Computed values

compound & symmetry & case & experiment & theory & remark & result \\
\hline
Ni & - & - & bulk modulus 177 GPa (298 K) & EAM (force field) & - & bulk modulus 181 GPa \\
Li2PdCd & Fm-3m & on the lattice of Li2PdAg & - & DFT-PBE & without LO-TO splitting & highest Γ-point phonon frequency 419 1/cm \\
hcp Ir & P6_3/mmc, No. 194 & 20 GPa & - & DFT-r2SCAN & without LO-TO splitting & highest Γ-point phonon frequency 228 1/cm \\
D022 NbAl3 & I4/mmm, No. 139 & - & - & MACE-MPA-0 (machine-learned potential) & - & formation energy from the elements -0.4 eV per atom \\
CuIn & P-6m2 & - & - & DFT-r2SCAN & - & mass density 8.423 g/cm3; average nearest-neighbor distance ⟨dNN⟩ 2.749 Å; lattice parameter a 3.130 Å; unit cell dimension c 4.144 Å; average of the 12 shortest interatomic distances from the Cu site 2.940 Å \\
Cs3Cl2Br & Immm, No. 71 & -3.6% strain along the [100] axis, no transverse cell relaxation & - & DFT-PBEsol & - & energy difference ΔE with respect to the unstrained lattice 4.475 meV per atom; σ_uniaxial (tensile > 0) -0.885 GPa \\
WV3Si2Ge2 & Pm, No. 6 & - & - & optB88-vdW & - & mean atomic volume 15 A^3/atom \\
BaSrNb2O6 & Fm-3m, No. 225 & -0.75% biaxial strain parallel to (001) & - & DFT-PBE & - & theoretical band-gap energy 0.0 eV \\
YGe2 & P6/mmm, No. 191 & - & - & BLYP & - & mean atomic volume 24 A^3/atom \\
FeCoNi & P3m1 & -1% uniaxial strain along [0001] & - & MACE-MPA-0 (machine-learned potential) & - & energy difference ΔE with respect to the unstrained lattice 0.948 meV per atom; σ_uniaxial (tensile > 0) -2.692 GPa \\
CoAgAl2 & P4/mmm, No. 123 & -3% biaxial strain parallel to (001) & - & DFT-PBE & - & density of electronic states g(E) within roughly 0.2 eV on either side of the Fermi level 0.396 states/eV per atom; spin polarization around the Fermi energy 24.93 %; maximum spin magnetic moment on a single atom 0.384 μ_B \\
Pb2BiTaO6 & Fm-3m, No. 225 & - & - & DFT-r2SCAN & - & electron effective mass 0.34 m_e \\
Pt2Si & P6_3/mmc, No. 194 & - & - & DFT-PBE & - & density of electronic states g(E) within roughly 0.2 eV on either side of the Fermi level 0.423 states/eV per atom \\
InAu2N & P4/mmm & - & - & SevenNet-l3i5 (machine-learned potential) & doubtful: it relaxed to a cell whose proportions differ from the given one's by over 8% & mean atomic volume 21 A^3/atom \\
MgPdF4 & Cmmm, No. 65 & +2% biaxial strain parallel to (010) & - & DFT (LDA) & - & density of electronic states g(E) within roughly 0.2 eV on either side of the Fermi level 0.884 states/eV per atom \\
ZrWO5 & I4mm, No. 107 & - & - & DFT-PBEsol & - & formation energy from the elements -2.6 eV per atom \\
HfPtS4 & P2/m & -1.5% biaxial strain in the (100) plane & - & PET-MAD-S 1.6+D3(BJ) (machine-learned potential) & - & mean atomic volume 20 A^3/atom \\
SrCaTi2O6 & I-42m, No. 121 & applied [100]–[001] shear of +4.5% & - & vdW-DF2 & doubtful & directionally averaged hole effective mass (harmonic mean) 2.354 m_e \\
CaCO3 & Pnma, No. 62 & +2% biaxial strain parallel to (010) & unstrained CaCO3 (Pnma): volume 11.35 Å³/atom (diffraction) & DFT-PBE & - & mean atomic volume 13 A^3/atom \\
SiSn & Cm & - & - & DFT-PBEsol & - & density of electronic states g(E) within roughly 0.2 eV on either side of the Fermi level 0.061 states/eV per atom \\
WRuAgAl & F-43m, No. 216 & fixed TaRuAgAl cell & - & DFT-PBE & doubtful & density of electronic states g(E) within roughly 0.2 eV on either side of the Fermi level 0.344 states/eV per atom \\
HfZrWC & P-6m2 & -3% uniaxial strain along [0001] & - & TPSS & - & theoretical band-gap energy 0.0 eV \\
GaAlO3 & R32, No. 155 & +1.5% biaxial strain parallel to (0001) & GaAlO3 (alloy, R-3c): band gap 6.45 eV (film, XPS energy-loss onset) & HSE06@PBE & - & theoretical band-gap energy 5.5 eV \\
WMoSTe3 & P3m1 & -2% uniaxial strain along [1-100] & - & rVV10 & - & lattice parameter a 3.444 Å; unit cell dimension c 13.87 Å; mass density 7.997 g/cm3; average nearest-neighbor distance ⟨dNN⟩ 2.649 Å; distance from molybdenum to the closest atom in its first coordination shell 2.731 Å; distance from Mo to its farthest first-shell neighbor 2.750 Å \\
tetragonal rutile SnO2 & - & uniaxial strain ε = +2% along [001] & unstrained SnO2 (P42/mnm): band gap 3.6 eV (bulk) & GW (G₀W₀@PBE) & - & theoretical band-gap energy 2.2 eV \\
VMo4 & Fmmm & -3% uniaxial strain along [100] & - & PET-OMAD-S (machine-learned potential) & - & energy difference ΔE with respect to the unstrained lattice 13.73 meV per atom; σ_uniaxial (tensile > 0) -9.960 GPa \\
rutile VO2 & - & - & density 4.65 g/cm³ (tetragonal, theoretical density), a = 4.556, c = 2.86 Å (rutile, high-temperature form) & DFT-PBE & - & mass density 4.615 g/cm3; average nearest-neighbor distance ⟨dNN⟩ 1.923 Å; lattice parameter a 4.585 Å; unit cell dimension c 2.840 Å; average of the 6 shortest interatomic distances from the V site 1.930 Å \\
In2Sb2STe5 & - & 2D slab, fixed Bi2Sb2STe5 cell & - & optB88-vdW & doubtful & VBM depth below vacuum 5.8 eV \\
YAuOTe & P3m1 & - & - & LAK & - & density of electronic states g(E) within roughly 0.2 eV on either side of the Fermi level 0.271 states/eV per atom; ⟨vF⟩ 3.076 10⁵ m/s \\
pyrite IrO2 & - & - & IrO2 (rutile, P42/mnm): band gap 0 eV (metallic, no gap) & DFT-PBE & - & theoretical band-gap energy 0.0 eV \\
Ru & - & - & volume 13.55 Å³/atom (diffraction) & WC & - & mean atomic volume 13 A^3/atom \\
Lu4O3Se3 & Cm, No. 8 & - & - & DFT-PBE & - & mean atomic volume 20 A^3/atom \\